Simulation summary

## CaSnO₃ in #221, on the lattice of CaTiO3
PBE results
calculated E_gap: 3.25 eV
experiment: unstrained CaSnO3 (Pnma): band gap = 4.4 eV (powder, diffuse reflectance)

## Si₂GeSn in #156, +1.6% uniaxial strain along [11-20], other dimensions held
PET-MAD-S 1.6 (machine-learned potential) results
E(ε) − E(0): 2.084 meV per atom
uniaxial tensile stress (negative in compression): 1.756 GPa

## TaSnS₄ in #65, at 3 GPa
PBEsol results
atomic volume: 21.0 A^3/atom

## InZrCN in P4/mmm
PBE results
density ρ: 7.252 g/cc
average nearest-neighbor distance ⟨dNN⟩: 2.317 Å
unit cell dimension a: 3.276 Å
c: 4.950 Å
average Zr-site bond length (6 nearest neighbors): 2.370 Å

## Pd₂CuIn in #156, on the lattice of Ag2CuIn
PW91 results
remark: doubtful
D(E) averaged from about 0.4 eV below to about 0.4 eV above EF: 0.749 states/eV per atom

## Ga₃AlN₄ in #156, -1.6% uniaxial strain along [0001]
LAK results
calculated smallest direct gap: 3.133 eV
experiment: Ga3AlN4 (alloy, P63mc): band gap = 3.95 eV (film, 106 nm, 300 K, spectroscopic ellipsometry)

## SnGe₇ in #25, -0.8% biaxial strain in the (001) plane
PET-OMat-S (machine-learned potential) results
atomic volume: 25.2 A^3/atom

## orthorhombic LiMgN, -3% biaxial strain in the (100) plane
PBE0@PBE results
calculated smallest direct gap: 4.032 eV
experiment: unstrained LiMgN (alloy, Fm-3m): band gap = 3.3 eV

## RbKNiO₂ in #15
PBE+U results
magnetic moment per atom: 0.00 μB per atom

## Hf₃Sn₃N₈ in #166
PET-OMat-S (machine-learned potential) results
incompressibility: 180 GPa

## Tl2BiSbSe4 in C2/m, +2% biaxial strain in the (010) plane
CHGNet 0.3.0 (machine-learned potential) results
atomic volume: 30.7 A^3/atom

## CaAl2ZrO6 in P4/mmm
SCAN results
Debye temperature derived from elastic moduli: 873.2 K

## Ti₂NiSn in #40
PET-OMat-S (machine-learned potential) results
remark: without LO-TO splitting
ω_max(Γ): 290 cm-1

## Pd₃Ta in #139, on the lattice of Pd3Cu
PBEsol results
incompressibility: 342 GPa

## CdZnCl₄ in #10
PBE+D3(BJ) results
calculated smallest direct gap: 3.696 eV

## SiO2 in Fd-3m, +1.2% uniaxial strain along [001]
PET-OMAD-S (machine-learned potential) results
atomic volume: 17.2 A^3/atom
experiment: unstrained SiO2 (Fd-3m): volume = 15.04 Å³/atom (diffraction)

## TiVW2N2 in C222
r2SCAN results
atomic volume: 11.5 A^3/atom

## LaSH in P4/nmm
r2SCAN+rVV10 results
effective mass of electrons: 0.43 m₀

## Sr₂ZrTiO₆ in #38, started as Amm2
PBE results
formation energy: -3.18 eV atom⁻¹

## PbGe₉ in #44, -3% uniaxial strain along [100]
GFN1-xTB (tight binding) results
atomic volume: 25.4 A^3/atom

## BiSbSeTe₂, two-dimensional (2D) nanosheet, +2% biaxial strain in its plane
HSEsol results
calculated smallest direct gap: 1.320 eV

## GeSiO₄ in #216, on the lattice of ZrSiO4
PBEsol results
remark: without LO-TO splitting
ω_max(Γ): 800 cm-1

## Sn2HfZrO6 in P4/mmm
PBEsol results
density ρ: 7.178 g/cc
average nearest-neighbor distance ⟨dNN⟩: 2.228 Å
unit cell dimension a: 4.116 Å
c: 8.234 Å
average Sn-site bond length (12 nearest neighbors): 2.911 Å

## CoRuAl₂ in #225
PBEsol results
average Fermi velocity: 4.580 10⁵ m/s

## HfMoN₂ in #174, +3% uniaxial strain along [0001]
PBE results
atomic volume: 12.0 A^3/atom

## Ni₃TeP₃Cl₃ in #146, +1.6% uniaxial strain along [0001]
PBE+D3(BJ) results
atomic volume: 19.8 A^3/atom

## Mg₃ZnS₄ in #221
r2SCAN results
remark: without LO-TO splitting
ω_max(Γ): 315 cm-1

## SrYFe4O7 in C2
PBE+U results
formation energy: -2.22 eV atom⁻¹

## IrCoNi₂Si₄ in #6, +1.2% biaxial strain in the (001) plane
PET-OMat-S (machine-learned potential) results
E(ε) − E(0): 3.197 meV per atom
average in-plane stress (σxx + σyy)/2 (tensile > 0): 3.342 GPa

## In₃AlN₂Sb₂ in #25, -1.6% uniaxial strain along [010]
PW91 results
D(E) averaged from about 0.2 eV below to about 0.2 eV above EF: 0.363 states/eV per atom

## Sc₄InAl₂N₇ in #160
PET-OMat-S+D3(BJ) (machine-learned potential) results
formation energy: -1.53 eV atom⁻¹

## Pd₃Pt₃GeSi₂ in #174
PBE results
calculated E_gap: 0.00 eV